DFT results

We ran r²SCANh on CoPS<sub>3</sub> (cobalt thiophosphate) in C2/m and found that its theoretical E<sub>g</sub> (direct) is 2.31 eV.
We ran hybrid DFT (HSE06) on BaTe4O9 in C2/c and found that its theoretical E<sub>g</sub> (direct) is 4.50 eV.
When wolframite indium orthotantalate is calculated with HSE06+D3, the theoretical E<sub>g</sub> (direct) is 5.63 eV.
We ran HSE06 with spin-orbit coupling on Cu<sub>2</sub>ZnGeSe<sub>4</sub> (CZGeSe) in I-4 (at the r²SCAN equilibrium geometry) and found that its theoretical E<sub>g</sub> (direct) is 0.98 eV. Experiment gives it a band gap of 1.38 eV (powder, diffuse reflectance).
When stibnite (diantimony trisulfide) (cell and ions relaxed in r2SCAN+rVV10) is calculated with hybrid DFT (HSE06), the theoretical E<sub>g</sub> (direct) is 1.97 eV. In experiments on it, the smallest direct gap is 1.72 eV (single crystal, direct, optical absorption).
When Ag8SnSe6 in Pmn21 (on the r2SCAN structure) is calculated with r²SCANh (remark: it relaxed far from the starting structure), the theoretical E<sub>g</sub> (direct) is 0.89 eV. In experiments on Ag8SnSe6 (Pmn21), the band gap is 0.8 eV (powder, optical absorption).
When NaClO<sub>3</sub> (sodium chlorate) in P2<sub>1</sub>3 is calculated with PBE0, the theoretical E<sub>g</sub> (direct) is 8.44 eV.
We ran CAM-B3LYP on Li<sub>2</sub>WO<sub>3</sub>(TeO<sub>3</sub>) in P2<sub>1</sub>/c (at the r²SCAN equilibrium geometry) and found that its theoretical E<sub>g</sub> (direct) is 7.97 eV.
When monazite-type strontium selenate (at the r²SCAN equilibrium geometry) is calculated with G0W0 from PBE, the theoretical E<sub>g</sub> (direct) is 7.01 eV.
We ran HSE06 with spin-orbit coupling on alpha-BaZn<sub>2</sub>As<sub>2</sub> in Pnma (at the r²SCAN equilibrium geometry) and found that its theoretical E<sub>g</sub> (direct) is 0.71 eV.
When Ba<sub>2</sub>V<sub>4</sub>Te<sub>3</sub>O<sub>18</sub> in C2/c (at the r²SCAN equilibrium geometry) is calculated with LC-ωPBE, the theoretical E<sub>g</sub> (direct) is 9.49 eV.
We ran hybrid DFT (HSE06) on Mg3Al2Si3O12 in Ia-3d (on the r2SCAN structure) and found that its theoretical E<sub>g</sub> (direct) is 7.11 eV. In the lab, it shows a band gap of 8.7 eV (pyrope, 300 K, normal-incidence specular reflectance).
When rhombohedral Sb2Te3 in R-3m is calculated with PBE0, the theoretical E<sub>g</sub> (direct) is 1.25 eV.
We ran vdW-DF2 on half-Heusler DyNiSb (remark: 4f levels left out) and found that its theoretical E<sub>g</sub> (direct) is 0.89 eV.
We ran DD-r²SCANH with spin-orbit coupling on KBaB<sub>5</sub>O<sub>9</sub> in P2<sub>1</sub>/c (at the r²SCAN equilibrium geometry) and found that its theoretical E<sub>g</sub> (direct) is 9.10 eV.
We ran hybrid DFT (HSE06) on aragonite (calcium carbonate) and found that its theoretical E<sub>g</sub> (direct) is 6.27 eV.